Computed values

With DFT-r2SCAN, we obtain for O substituting for N (next to 3 Mg and 1 Sn) in MgSnN2 (R3m) (1 in 14) a substitution energy of -3.41 eV. With DFT-PBEsol, we obtain for As incorporated on the Si sublattice (site 1 of 5) in W3GeSi5 (Cm) (1/15 substitution) an electronic density of states near the Fermi level (within about 0.4 eV) of 0.182 states/eV per atom. With DFT-PBEsol, we obtain for Sb incorporated on the Se sublattice (site 2 of 4) in Te5Se4 (P1) (1/16 substitution) a substitution energy of 0.19 eV. Calculations on a neutral P monovacancy in InP (32 atoms/cell) with DFT-PBE yield a mean outward relaxation of the nearest neighbours around the defect of -0.213 Å and a largest displacement magnitude among host-lattice atoms of 0.213 Å. With optB88-vdW, we obtain for CsCl-type RuSi(110) (Pm-3m) (t_film = 8.2 Å) a work function φ of 5.26 eV. Experiment gives NiCO3 (R-3c) an ordered moment of 1.9 μB (for Ni, at 4.5 K, by neutron diffraction, on a powder). With DFT-PBEsol, we obtain for NiCO3 (R-3c) a largest atomic spin magnetic moment of 1.557 Bohr magnetons. With DFT-PBE, we obtain for a (0001) film of Cu (about 14 Å thick) an electronic density of states near the Fermi level (within about 0.2 eV) of 0.331 states/eV per atom. Calculations on Cu3Au-type PtNi3(111) (t_film = 6.3 Å) with WC yield a theoretical bandgap energy of 0.00 eV. Calculations on F incorporated on the O sublattice (site 1 of 3) in a sheet of PAsO4 (1/16 substitution) with DFT-PBE yield an a of 5.080 Å, a thickness t measured between outermost atomic centres of 5.220 Å, a d_avg (doped site to nearest atom) of 1.560 Å and a ΔA_atom/A_atom of 4.272 %. With PET-OMat-S (machine-learned potential), we obtain for Cd4MgHg3S4Se4 (P3m1) an E_f of -0.54 eV/atom. Calculations on a neutral Zr monovacancy (next to 3 C and 3 N) in Zr2CN (P-3m1) (36 atoms/cell) with DFT-PBEsol yield an electronic density of states near the Fermi level (within about 0.4 eV) of 0.256 states/eV per atom. Calculations on a sheet of Sb2Te3 (Pnma) (1 layer thick) with PBE+D3(BJ) yield a cleavage energy of 0.45 J/m^2. Calculations on a neutral Ga monovacancy in Li2RhGa (F-43m) (32-atom cell, μi = μi(pure element)) with PET-OMAD-S (machine-learned potential) yield a formation enthalpy of 2.75 eV. Calculations on a neutral La monovacancy in hexagonal La2O3 (P-3m1) (30 atoms/cell) with DFT-PBE yield a total magnetization of the cell of 3 Bohr magnetons and a largest atomic spin magnetic moment of 0.291 Bohr magnetons. With DFT-r2SCAN, we obtain for a neutral Al monovacancy (site 1 of 6) in TaNbMo2Al12 (Pmmm) (32 atoms/cell) an electronic density of states near the Fermi level (within about 0.4 eV) of 0.178 states/eV per atom. Calculations on NiPt(11-20) (R-3m) (t_film = 5.4 Å) with DFT-PBEsol yield a magnetic moment of 0.58 μB/atom. With DFT (LDA), we obtain for Mg3Hg2S2Te3 (Cm) an E_f of -0.69 eV/atom. Calculations on As incorporated on the Si sublattice in C3Si (P3m1) (1/9 substitution) with DFT-r2SCAN yield a substitution energy of 4.04 eV. With DFT-PBE, we obtain for SnSiO4 (C2) an a of 13.26 Å, a cell length b of 5.084 Å, a c-axis lattice parameter of 9.236 Å, a crystal density of 3.002 g/cc, an average distance from each atom to its closest neighbor of 1.745 Å and an interaxial angle β in the conventional cell of 131.5 deg. With PBE+D4, we obtain for a (100) film of KAlF4 (around 7 Å in thickness, indices relative to the ordered structure's axes) a conduction band minimum below the vacuum level of 2.69 eV. Calculations on a sheet of BiSbSe2Te (R3m) (2-layer) with TPSS yield a conduction band minimum below the vacuum level of 4.74 eV. Calculations on TaNbAsP(010) (Imm2) (t_film = 5.1 Å) with DFT-PBEsol yield an electronic density of states near the Fermi level (within about 0.2 eV) of 0.951 states/eV per atom. With DFT-r2SCAN, we obtain for a sheet of WMoTe4 (Pmmn) (1 layer thick) a valence band maximum below the vacuum level of 4.90 eV. With DFT (LDA), we obtain for a sheet of BiSbTe3 a theoretical width of the largest electronic gap close to EF of 0.826 eV and a theoretical E_LUMO − E_HOMO of 0.826 eV. With DFT-PBEsol, we obtain for CsRbCu2O4(010) (Amm2) (t_film = 12.7 Å) (remark: doubtful) a theoretical direct band gap of 0.756 eV. Calculations on Al incorporated on the Ge sublattice (site 2 of 2) in a sheet of GeAsSe (1/8 substitution) with MACE-MPA-0 (machine-learned potential) yield a substitution energy of -0.98 eV. Calculations on a neutral Bi vacancy in ScBiAl2O6 (R3) (40-atom cell) with DFT-r2SCAN yield a theoretical width of the largest electronic gap close to EF of 3.966 eV and a theoretical E_LUMO − E_HOMO of 0.000 eV. Calculations on In3Ga2Te3Se2 (C2/m) with PW91 (remark: doubtful: it includes the strain energy of another functional's geometry) yield an E_f of -0.36 eV/atom. Calculations on PbSiGe2(11-20) (R3m) (t_film = 4.2 Å) with PBEsol+D3(BJ) yield a conduction band minimum below the vacuum level of 4.42 eV. With DFT-PBEsol, we obtain for Zr3C2N (P6_322) a crystal density of 6.950 g/cc, an average distance from each atom to its closest neighbor of 2.311 Å, an a of 5.617 Å, a c-axis lattice parameter of 5.451 Å, an avg. distance from N to its 6 NNs of 2.305 Å and an avg. distance from C to its 6 NNs of 2.321 Å. Calculations on the (100) surface of Pt2GeSi (Pmn21) (3.6 Å film) with DFT-PBEsol yield a work function φ of 4.93 eV. Calculations on the (010) surface of TiW (Cmmm) (9.0 Å film) with DFT-PBE (remark: doubtful: it includes the strain energy of another functional's geometry) yield a γ_surf of 2.63 J/m^2.